| formula | symmetry | case | experiment | theory | remark | result |
|---|---|---|---|---|---|---|
| rhombohedral ZrTiN2 | R-3m, no. 166 | - | - | r²SCAN | - | density 6.32 g/cm3; energy above the convex hull of competing phases 187 meV per atom; cohesive energy (E_coh) 6.75 eV atom⁻¹; DOS at the Fermi level 0.31 per eV per atom |
| MgNi3B2 | P6222 | (11-20) surface, no spin | - | r²SCAN | - | γ_surf 2.4 J m⁻² |
| monoclinic aluminum (Al) | Pm, no. 6 | - | Al (Fm-3m): volume 16.60 Å³/atom (diffraction) | r²SCAN | - | atomic volume 17 Å3/atom |
| tetragonal MgZnSi2As4 | I-4, no. 82 | - | - | HSE | - | calculated bandgap energy 1.8 eV |
| monoclinic Li3Fe5O8 | P21/m, no. 11 | - | - | r2SCAN+U | - | ΔH_f -1.8 eV atom⁻¹ |
| monoclinic TlLa4AlTiTa4O20 | P21, no. 4 | - | - | r²SCAN | - | flatness of the Wulff construction 1.3 |
| tetragonal PbLa2Se4 | I-42d, no. 122 | - | - | r2SCAN+rVV10 | - | net spin moment 0.0 μB/atom |
| wakefieldite (yttrium orthovanadate) | - | - | - | PBE0 | - | net spin moment 0.0 μB/atom |
| triclinic Zn4Ti3Ge3O16 | P1, no. 1 | - | - | r²SCAN | - | density 5.35 g/cm3; energy above the convex hull of competing phases 62 meV per atom; cohesive energy (E_coh) 5.21 eV atom⁻¹ |
| monoclinic NaAgGa2O4 | Pc, no. 7 | (010) surface plane, slab: large | - | the study of adsorption in HSE06+D4 (starting from r2SCAN's structures) | at this coverage | H adsorption energy (HSE06+D4) -0.27 eV |
| monoclinic Cd23PtSe24 | Cm, no. 8 | (20-1) surface plane | - | r²SCAN | perhaps lowered by a distortion | γ_surf 0.4 J m⁻² |
| orthorhombic Mg8TiHg6Zn | Pmm2, no. 25 | - | - | r²SCAN | - | net spin moment 0.0 μB/atom |
| Ca3PoO6 | R-3 | - | - | r²SCAN | - | ΔH_f -2.4 eV atom⁻¹ |
| HfNi12In2Ga13 | I-4m2 | (112) surface | - | RPBE | relaxed again to a volume 8% larger than its try's | C adsorption energy (RPBE) 2.50 eV |
| orthorhombic SbTe5 | C2221, no. 20 | - | - | r2SCAN+rVV10 | - | atomic volume 35 Å3/atom |
| rhombohedral Bi3InS6 | R3m, no. 160 | - | - | r2SCAN+rVV10 | - | density 6.16 g/cm3; energy above the convex hull of competing phases 42 meV per atom; cohesive energy (E_coh) 3.37 eV atom⁻¹ |